{"formula": "rhombohedral LaAlO3", "sg": "R-3c", "case": "+2% uniaxial strain along [0001]", "xc": "DFT-PBEsol", "lowest Γ-point phonon frequency excluding acoustic modes (imaginary reported as negative) [cm^-1]": -58.64, "direction-averaged optical dielectric constant": 4.760, "experiment": "unstrained LaAlO3 (perovskite, R-3c): electronic permittivity 4.51 (single crystal, FTIR reflectivity with factorized TO-LO fit)"}